DFT results

A (11-20) slab of Na6SbBi in P-6m2 (film thickness 10.9 Å) was studied in GGA-PBE, where its electron affinity equals 3.12 eV.
A (100) slab of Ga3P2As in I-4m2 (film thickness 3.9 Å) was studied in HSE06@PBE, where its electron affinity equals 3.24 eV.
Within HSE03, a (010) slab of ordered Cd0.5Zn0.5O in Pmn21 (film thickness 18.3 Å) is found to have an electron affinity of 5.45 eV.
Within DFT-LDA, a two-dimensional crystal of ordered InSe0.75S0.25 in C2/m (2 ML) is found to have an electron affinity of 4.88 eV.
Within MS2, the (110) surface of BN in F-43m (7.7 Å film) is found to have an electron affinity of 3.83 eV. Experimentally, BN (cubic, F-43m) has an electron affinity of -0.3 eV.
Within HSEsol, a (11-20) slab of NaAuTe in P63/mmc (film thickness 4.7 Å) is found to have an electron affinity of 2.91 eV.
A (110) slab of cubic AlAs (film thickness 10.0 Å) was studied in MS2, where its electron affinity equals 4.48 eV. As measured, AlAs (F-43m) has an electron affinity of 3.5 eV (approximate value).
A (11-20) slab of CaBe2As2 in P-3m1 (film thickness 7.7 Å) was studied in WC, where its electron affinity equals 2.62 eV.
Within DFT-LDA, a two-dimensional crystal of ordered GeS0.5Se0.5 in P21/m (layer count 1) (remark: doubtful) is found to have an electron affinity of 3.57 eV.
Within rev-vdW-DF2, a two-dimensional crystal of HfSn2S5Se in Cm (2 ML) (remark: doubtful) is found to have an electron affinity of 5.69 eV.
A two-dimensional crystal of alpha-GeS (layer count 1) was studied in HSE06@PBE, where its electron affinity equals 3.02 eV. As measured, GeS (Pnma) has an electron affinity of 4.11 eV (photoemission ionisation energy minus band gap).
A two-dimensional crystal of ordered InSe0.5S0.5 in P-3m1 (3 ML) was studied in optB86b-vdW (remark: doubtful), where its electron affinity equals 4.84 eV.
Within HSE06@PBE, a sheet of 3R-MoTe2 in R3m (2 layers) (remark: doubtful) is found to have an electron affinity of 3.42 eV. In the lab, MoTe2 (P63/mmc) shows an electron affinity of 4.14 eV (film, 5.6 nm, UPS valence edge combined with the Tauc gap).
Within r²SCAN+rVV10, a (010) slab of marcasite-type FeP2 (film thickness 11.3 Å) (remark: doubtful) is found to have an electron affinity of 5.17 eV.
Within GGA-PBEsol, a sheet of SnPtS4 in C2/m (1 layer) is found to have an electron affinity of 4.99 eV.
The (11-20) surface of Al5PAs4 in R3m (4.0 Å film) was studied in GGA-PBE, where its electron affinity equals 3.71 eV.
Within HSE06+D3(BJ), a (110) slab of zinc blende InSb in F-43m (film thickness 9.2 Å) is found to have an electron affinity of 3.55 eV. In the lab, it shows an electron affinity of 4.59 eV (single crystal, (110) face, photoelectric threshold minus gap).
A (100) slab of Sc5GaN6 in C2/m (film thickness 13.5 Å) was studied in GGA-PBE, where its electron affinity equals 3.26 eV.
Within r²SCAN+rVV10, a two-dimensional crystal of Zr3Se2S4 in P-1 (layer count 1) is found to have an electron affinity of 5.22 eV.
A (100) slab of HfO2 in P42/nmc (film thickness 3.6 Å) was studied in rVV10, where its electron affinity equals 2.52 eV. Experimentally, HfO2 (phase not stated) has an electron affinity of 2.5 eV.
Within GGA-PBEsol, a (0001) slab of beta-Si3N4 (film thickness 4.4 Å) is found to have an electron affinity of 4.60 eV. Experiment gives Si3N4 (amorphous) an electron affinity of 2.1 eV.
A sheet of WTe2 (under -0.75% of biaxial strain in its plane) was studied in revPBE, where its electron affinity equals 3.39 eV.
Within GGA-PBEsol, a (11-20) slab of AlBiO3 in R-3 (film thickness 10.1 Å) is found to have an electron affinity of 3.29 eV.
Within RPBE, the (001) surface of diamond-cubic Ge in Fd-3m (4.3 Å film, hydrogen-capped) is found to have an electron affinity of 3.29 eV.
Within DFT-LDA, a two-dimensional crystal of Hf2ZrS6 in C2/m (2 ML) is found to have an electron affinity of 5.59 eV.
Within HSEsol, a (110) slab of galena (PbS) in Fm-3m (film thickness 12.5 Å) is found to have an electron affinity of 3.42 eV. As measured, PbS (Fm-3m) has an electron affinity of 4.6 eV (300 K).
Within PBE+D3, a (11-20) slab of Ca2NF in R-3m (film thickness 3.5 Å) is found to have an electron affinity of 1.73 eV.
Within GGA-PBE, a two-dimensional crystal of AlN in P-6m2 (layer count 1) is found to have an electron affinity of 2.42 eV. When AlN (wurtzite, P63mc) is measured, the electron affinity is 1.9 eV (298 K).
Within HSEsol, a (311) slab of antifluorite Mg2Ge (film thickness 17.3 Å) is found to have an electron affinity of 3.67 eV.
A two-dimensional crystal of LiAuI4 in P21/c (2 ML) was studied in PBEsol+D3, where its electron affinity equals 5.37 eV.
A (11-20) slab of Mg2LaTaO6 in R-3 (film thickness 8.4 Å) was studied in RPBE, where its electron affinity equals 1.74 eV.
A Pb-on-Ga substitution in a sheet of ordered Al0.5Ga0.5Te (20% Pb doping) was studied in HSE06@PBE (remark: doubtful), where its electron affinity equals 4.06 eV.